Simulation summary

α-MnSO<sub>4</sub>; PBE; volume: 12.6 Å³/atom; vs observed: volume = 12.09 Å³/atom (diffraction)